Simulation summary

Calculations on rhombohedral ordered CaZr0.5Hf0.5O3 in R3m with SCAN (remark: doubtful: it includes the strain energy of another functional's geometry) yield an energy of formation of -3.6 eV/atom. Calculations on monoclinic Cu3PS4 in Pm with PET-OMAD-S (machine-learned potential) yield a volume of 17 Å³/atom. In experiments on Cu3PS4 (Pmn21), the volume is 17.52 Å³/atom (diffraction). With DFT (PBEsol), we obtain for tetragonal BaPbHf2S6 in P4/mmm (remark: doubtful) a hole mass (harmonic mean over directions) of 0.634 m_e. With SCAN, we obtain for an ultrathin sheet of Sn2SO (both in-plane lattice constants changed by +1%) (remark: doubtful) an electron affinity of 3.5 eV. With PET-OMat-S (machine-learned potential), we obtain for Na6CTe in P-6m2 a volume of 26 Å³/atom. With DFT-LDA, we obtain for orthorhombic Ga3PSb2 in C222 an energy relative to the I-4m2 order of -8.272 meV/atom. With DFT-LDA, we obtain for cubic Li2NaSb in Fm-3m (constrained to the Li2NaBi lattice) (remark: without LO-TO splitting) a top optical phonon of 284 cm-1. With DFT (PBEsol), we obtain for hexagonal Hf7V in P-6m2 ((0001) in-plane biaxial strain of -1%) (remark: doubtful) a volume of 21 Å³/atom.